Computed values

## potassium orthovanadate (K3VO4) [I-42m], (001)-plane biaxial strain: +1%
r²SCAN results
volume per atom: 20 A^3/atom
measured: unstrained K3VO4 (I-42m): volume = 17.82 Å³/atom (diffraction)